Simulation summary

Q: What does SG4 give for Rh₂Nb [Fd3̄m]?
A: The ν_VRH is 0.308, the longitudinal sound velocity vl (polycrystalline) is 6.195 km s⁻¹, the isotropic aggregate VS is 3.263 km s⁻¹ and the Debye temperature derived from elastic moduli is 438.8 K.

Task: estimate the HSE06 result for silver(I) chloride [P6₃/mmc] (remark: without LO-TO splitting).
Answer: ω_max(Γ) 219 cm-1
Experimentally, AgCl (Fm-3m) has a highest zone-centre phonon of 119 cm⁻¹ (25 K, far-infrared reflection).

Q: What does r²SCAN give for TiNbRu2 [C2/m]?
A: The D(E) averaged from about 0.4 eV below to about 0.4 eV above EF is 1.080 states/eV per atom.

Task: estimate the HSE06 result for BiCaBaAsO₆ [R3].
Answer: calculated energy band gap 3.0 eV

Q: What does r²SCAN give for Pb₇STe₆ [R3̄m] (remark: doubtful)?
A: The electron effective mass m* is 0.21 mₑ.

Task: estimate the HSE06 result for CdIn2SiN4 [I-42m] (at 10 GPa).
Answer: calculated energy band gap 1.8 eV

Q: What does BEEF-vdW give for Mo3W5 [I-4m2]?
A: The D(E) averaged from about 0.2 eV below to about 0.2 eV above EF is 0.527 states/eV per atom.

Q: What does HSE06 give for Al5AsSb4 [R3m] (-2.4% biaxial strain in the (0001) plane)?
A: The calculated smallest valence-to-conduction band gap at the same k-point is 1.192 eV.

Task: estimate the GW (G₀W₀@r²SCAN) result for ZrTiSn2S2Se6 [Cm] (remark: doubtful).
Answer: calculated energy band gap 1.0 eV

Task: estimate the HSE06 result for TlCs₄I₄Cl [I4] (+0.8% [100] uniaxial strain).
Answer: volume per atom 55 Å³ per atom

Q: What does AM05 give for ScHfAg4 [P4/mmm]?
A: The E_f is -0.2 eV/atom.

Q: What does r²SCAN+D3(BJ)-ATM give for In2Ga3P4Sb [R3m]?
A: The volume per atom is 24 Å³ per atom.